{"compound": "trigonal In2Pd2AgNi", "space_group": "P3m1, No. 156", "system": "at the lattice parameters of NiAgCu2In2", "method": "DFT-PBEsol", "bulk modulus B [GPa]": 191}
{"compound": "rhombohedral MoRaF6", "space_group": "R-3m, No. 166", "system": "biaxially strained by -1% in the (11-20) plane", "method": "r2SCANh", "largest local spin magnetic moment μ_spin [Bohr magnetons]": 1.719}
{"compound": "orthorhombic AlRuTi", "space_group": "Amm2, No. 38", "system": "-3% [001] uniaxial strain", "method": "DFT-PBEsol", "atomic volume [Å³ per atom]": 15.0}
{"compound": "monoclinic Ni3PdFe2Mn2", "space_group": "C2/m, No. 12", "method": "DFT-PBEsol", "cell parameter a [Å]": 8.809, "unit-cell edge length b [Å]": 5.061, "lattice parameter c [Å]": 5.056, "calculated density [g cm⁻³]": 9.060, "average nearest-neighbor distance [Å]": 2.528, "conventional unit-cell parameter β [°]": 124.9}
{"compound": "In4Al3Sb4As3", "space_group": "Imm2", "method": "DFT-r2SCAN", "formation energy from the elements [eV atom⁻¹]": -0.31}
{"compound": "TiSe5", "space_group": "Cmcm", "system": "at 0.5 GPa", "method": "r2SCAN+D3(BJ)", "cell parameter a [Å]": 3.554, "unit-cell edge length b [Å]": 13.26, "lattice parameter c [Å]": 12.09, "calculated density [g cm⁻³]": 5.162, "average nearest-neighbor distance [Å]": 2.489, "shortest bond length from Se to its first coordination sphere [Å]": 2.331}
{"compound": "orthorhombic CdFe5", "space_group": "Cmmm, No. 65", "method": "DFT-PBEsol", "lowest optical-branch frequency at the BZ center (negative for an imaginary mode) [1/cm]": 80.71}
{"compound": "tetragonal zircon BiVO4", "space_group": "I41/amd", "system": "+0.8% biaxial strain in the (100) plane", "measured": "unstrained BiVO4 (I41/amd): volume 14.63 Å³/atom (diffraction)", "method": "DFT-r2SCAN", "atomic volume [Å³ per atom]": 14.5}
{"compound": "orthorhombic K2SI3Br3", "space_group": "Fmm2, No. 42", "method": "DFT-r2SCAN", "computed minimum direct energy gap [eV]": 1.167}
{"compound": "rhombohedral TiBi2CaO6", "space_group": "R3, No. 146", "method": "DFT-r2SCAN", "atomic volume [Å³ per atom]": 14.1}
{"compound": "Sn3VS2Se6", "space_group": "P3m1", "method": "r2SCAN-L", "net magnetic moment μ [μ_B/atom]": 0.09}
{"compound": "layered perovskite Ti2Ca3O7", "system": "pressurized to 10 GPa", "method": "DFT-r2SCAN", "longest O bond length in the first coordination shell [Å]": 1.948, "change in cell volume [%]": -5.296}
{"compound": "FePdS2", "space_group": "P-6m2", "system": "at 8 GPa", "method": "DFT-PBEsol", "cell parameter a [Å]": 2.973, "calculated density [g cm⁻³]": 6.814, "average nearest-neighbor distance [Å]": 2.206, "shortest bond length from Pd to its first coordination sphere [Å]": 2.234, "longest Pd bond length in the first coordination shell [Å]": 2.234, "change in cell volume [%]": -6.116}
{"compound": "rhombohedral MoV2TaO6", "space_group": "R3, No. 146", "system": "biaxially strained by -1.6% in the (0001) plane", "method": "DFT-PBEsol", "DOS within ~0.2 eV of E_F [states/eV per atom]": 0.351, "spin polarization near the Fermi level [%]": 39.10, "largest local spin magnetic moment μ_spin [Bohr magnetons]": 1.299, "ΔE vs. the undeformed cell [meV atom⁻¹]": 4.886, "mean biaxial stress (tension positive) [GPa]": -4.910}
{"compound": "orthorhombic PdSmGe", "space_group": "Cmcm, No. 63", "method": "PET-OMat-S (machine-learned potential)", "formation energy from the elements [eV atom⁻¹]": -0.91}
{"compound": "rhombohedral CoRu3Sc2", "space_group": "R-3m, No. 166", "method": "DFT (LDA)", "net magnetic moment μ [μ_B/atom]": 0.00}
{"compound": "orthorhombic AlIn3P2Sb2", "space_group": "Amm2, No. 38", "method": "DFT-r2SCAN", "energy relative to the Cmm2 ordering [meV atom⁻¹]": 5.765}
{"compound": "Ba2BiTaO6", "space_group": "C2/m", "method": "MS2", "electron effective mass [mₑ]": 0.49}
{"compound": "cubic SnGe5N8", "space_group": "F-43m, No. 216", "method": "MVS", "directional harmonic mean hole mass ⟨1/m_h*⟩⁻¹ [mₑ]": 0.931}
{"compound": "MgSn4Te5", "space_group": "I4/m", "method": "DFT-r2SCAN", "atomic volume [Å³ per atom]": 31.3}
{"compound": "VCoGe", "space_group": "P63mc", "method": "PET-OMat-S (machine-learned potential)", "Debye temperature derived from elastic moduli [K]": 351.4}
{"compound": "ScInAl2N4", "space_group": "P3m1", "system": "-2% uniaxial strain along [0001]", "method": "PET-OMat-S (machine-learned potential)", "ΔE vs. the undeformed cell [meV atom⁻¹]": 3.467, "uniaxial stress (tension positive) [GPa]": -4.077}
{"compound": "monoclinic CdAg2SiSe3Te", "space_group": "Cm, No. 8", "system": "pressurized to 0.5 GPa", "method": "DFT-r2SCAN", "shear modulus (VRH average) [GPa]": 14.20, "Young's modulus (Voigt–Reuss–Hill average) [GPa]": 38.95, "Poisson's ratio (Voigt–Reuss–Hill average)": 0.371, "longitudinal wave speed c_L in a polycrystal [km/s]": 3.522, "transverse elastic wave velocity in the polycrystal [km/s]": 1.594}
{"compound": "orthorhombic NiCoRuSi6", "space_group": "Imm2, No. 44", "method": "MACE-MPA-0 (machine-learned potential)", "atomic volume [Å³ per atom]": 13.9}